Simulation summary

According to AM05, BaSrIn (F-43m) has an enthalpy of formation of -0.19 eV per atom.

According to PET-OMat-S (machine-learned potential), Fe₂Rh₄SnPb (Cmmm, No. 65) has a G_H of 55.95 GPa, a VRH Young's modulus of 149.5 GPa, a frequency of the highest optical mode at Γ in the computed cell of 211.5 cm^-1, a ΔE_mix vs. I4/mmm FeRh₂Sn and I4/mmm FeRh₂Pb of 0.963 meV atom⁻¹, a Hill-averaged Poisson ratio of 0.336 and an aggregate compressional wave velocity V_P of 4.486 km/s.

At the r2SCAN meta-GGA level, NaCoO₂ (P4/nmm, No. 129) (remark: not the ground state) shows a magnetic moment per atom of 1.00 μB/atom.

According to DFT (PBEsol), BaPd₂P₄ (I4/mmm, No. 139) (in the BaNi₂P₄ lattice) has a density of states within about 0.2 eV of the Fermi energy of 0.257 states/eV per atom.

According to DFT (PBEsol), SrLaAgSeTe₂ (Cmcm, No. 63) has an isotropic aggregate V_S of 1.915 km/s and a Debye characteristic temperature from elastic data of 205.9 K.

At the PET-OMat-S (machine-learned potential) level, K₂LiI₂Br (Immm, No. 71) (remark: without LO-TO splitting) shows a top zone-centre optical mode of 195 cm^-1.

According to vdW-DF-cx, LaAu₂Zn₂ (I4/mmm, No. 139) has a volume per atom of 20.5 Å3/atom.

At the DFT (PBEsol) level, wakefieldite (YVO₄) shows a second-order elastic constant C44 of 45.87 GPa, a Hill-averaged Poisson ratio of 0.337, an aggregate compressional wave velocity V_P of 6.927 km/s, an isotropic aggregate V_S of 3.438 km/s and a Debye characteristic temperature from elastic data of 486.7 K. In the lab, it shows a C44 of 48.2 GPa (zircon, 300 K, ultrasonic). In the lab, YVO4 (I41/amd) shows a Poisson's ratio of 0.33 (single crystal, Nd-doped).

At the PET-MAD-S 1.6 (machine-learned potential) level, Ra₂Be₄AsP₃ (Amm2, No. 38) shows a G_H of 38.80 GPa, a VRH Young's modulus of 95.64 GPa, a frequency of the highest optical mode at Γ in the computed cell of 542.4 cm^-1, a ΔE_mix vs. I4/mmm RaBe₂P₂ and I4/mmm RaBe₂As₂ of -1.416 meV atom⁻¹, a Hill-averaged Poisson ratio of 0.232 and an aggregate compressional wave velocity V_P of 4.480 km/s.

According to optB88-vdW, Sc₂C (Fd3̄m, No. 227) (remark: doubtful: it includes the strain energy of another functional's geometry) has an enthalpy of formation of -0.61 eV per atom.

According to DFT (PBEsol), Ra₂ZrSnO₆ (Fm3̄m, No. 225) has an enthalpy of formation of -2.79 eV per atom.

At the SevenNet-l3i5 (machine-learned potential) level, K3In2GaO6 (C2/m) shows an enthalpy of formation of -1.60 eV per atom.

At the BLYP level, Ga4BNP4 (Cm) (remark: doubtful: it includes the strain energy of another functional's geometry) shows an enthalpy of formation of -0.22 eV per atom.

At the r2SCAN meta-GGA level, RhIrAl₂ (Fm3̄m, No. 225) shows a B_0 of 234 GPa.

At the r2SCAN+SOC level, Hf3W2 (R-3m) shows an enthalpy of formation of 0.07 eV per atom.

At the AM05 level, ZnNi2AuN (P4/mmm) shows an enthalpy of formation of -0.08 eV per atom.